DFT results

CHGNet 0.3.0+D3(BJ) (machine-learned potential) predicts that Sc3Al3WO12 [R3] has a volume per atom of 10.4 Å3/atom. r²SCAN predicts that Cd4 Se2 Sn1 Te3 [R3m] has a volume per atom of 26.7 Å3/atom. rev-vdW-DF2 gives Ge2SeTe [R3m] (R3m order with 40% unlike pairs) a volume per atom of 26.8 Å3/atom. As measured, Tl2Te (C2/c) has a volume of 32.68 Å³/atom (293 K, diffraction). HSE06 gives Tl2Te (thallium(I) telluride) [P-3m1] a volume per atom of 37.7 Å3/atom. r²SCAN gives Ge6 Mo2 Nb1 Pt2 [Cm] a volume per atom of 15.9 Å3/atom. PBEsol gives Au1 Cu2 In2 Ni3 [Amm2] a volume per atom of 13.8 Å3/atom. rVV10 predicts that C2 N2 O6 S2 [C2/c] (at 4.5 GPa) (remark: doubtful: the cell isn't fully relaxed) has a volume per atom of 11.1 Å3/atom. As measured, VN (Fm-3m) at ambient pressure has a volume of 8.77 Å³/atom (diffraction). LDA predicts that delta-vanadium nitride (at 16 GPa) has a volume per atom of 7.9 Å3/atom. PBEsol predicts that Cu2 Ni7 [C2/m] has a volume per atom of 10.6 Å3/atom. r²SCAN predicts that Cu3 Ni1 Ru2 W2 [Pmmm] has a volume per atom of 13.0 Å3/atom. r2SCAN+D3(BJ) gives P1 S2 [C2/m] a volume per atom of 21.1 Å3/atom. HSE12s gives Y2CoPt3Si4 [P-4m2] (remark: doubtful) a volume per atom of 16.8 Å3/atom. HSE06 gives O1 Ti6 Tl2 [Fm-3m] a volume per atom of 16.1 Å3/atom. PET-OMAD-S+D3(BJ) (machine-learned potential) predicts that As1 S2 [C2/m] (remark: doubtful: it relaxed to a cell whose proportions differ from the given one's by over 8%) has a volume per atom of 20.5 Å3/atom. In experiments on C6H18BGaO (P21/c) at ambient pressure, the volume is 9.26 Å³/atom (190 K, diffraction). PET-OMAD-S+D3(BJ) (machine-learned potential) gives C6H18BGaO [P21/c] (at 0.5 GPa) a volume per atom of 7.7 Å3/atom. PET-OMat-S (machine-learned potential) predicts that Cu3 Ga2 Ni3 [Pmmm] (-3% biaxial strain in the (010) plane) has a volume per atom of 11.5 Å3/atom. PET-OMat-S (machine-learned potential) gives Al4 Pd5 Sc1 [P4/mmm] a volume per atom of 15.3 Å3/atom. MACE-MPA-0 (machine-learned potential) predicts that Ca1 Ge2 O7 Ti1 [C2] (+0.5% biaxial strain in the (001) plane) has a volume per atom of 12.9 Å3/atom. r²SCAN predicts that Ag1 Co2 Zr2 [Immm] has a volume per atom of 16.3 Å3/atom. Measurements on Ca2CuO3 (Immm) at ambient pressure find a volume of 12.56 Å³/atom (diffraction). r²SCAN gives Ca2CuO3 (dicalcium cuprate) [Immm] (at 10 GPa) a volume per atom of 11.5 Å3/atom. PBEsol gives Au5 Bi1 Ni1 [P4/mmm] a volume per atom of 18.9 Å3/atom. PBEsol predicts that Li8Ag [I4/mmm] has a volume per atom of 18.1 Å3/atom. PET-MAD-S 1.6 (machine-learned potential) gives As1 Bi2 Ru6 Sb1 Ti4 [Cm] (-3% biaxial strain in the (001) plane) a volume per atom of 16.4 Å3/atom. As measured, UCdO4 (Cmmm) has a volume of 14.09 Å³/atom (diffraction). BEEF-vdW gives UCdO4 [Cmmm] a volume per atom of 15.0 Å3/atom. PET-OMAD-S (machine-learned potential) gives Se3 Ta2 [P21/m] a volume per atom of 19.4 Å3/atom. PET-OMAD-S (machine-learned potential) predicts that Ge1 Sn4 Te5 [I4] has a volume per atom of 30.0 Å3/atom. LDA gives Al5 As1 N4 [R-3m] a volume per atom of 10.1 Å3/atom. In the lab, C7H3F2N (P21/m) at ambient pressure shows a volume of 11.80 Å³/atom (172 K, diffraction). r2SCAN+D3(BJ)-ATM gives C7H3F2N [P21/m] (at 6 GPa) a volume per atom of 9.0 Å3/atom. PBEsol+SOC predicts that Pd3 Pt3 W2 [C222] has a volume per atom of 14.7 Å3/atom. PBEsol gives Mn1 Pd6 Rh1 [P4/mmm] (remark: doubtful) a volume per atom of 14.4 Å3/atom. rVV10 gives Nb1 Pt2 S8 Ti1 [C2/m] a volume per atom of 19.8 Å3/atom. Experiment gives C28H22O2S4 (P21/c) at ambient pressure a volume of 10.96 Å³/atom (173 K, diffraction). LDA predicts that C28H22O2S4 [P21/c] (at 2 GPa) has a volume per atom of 9.0 Å3/atom.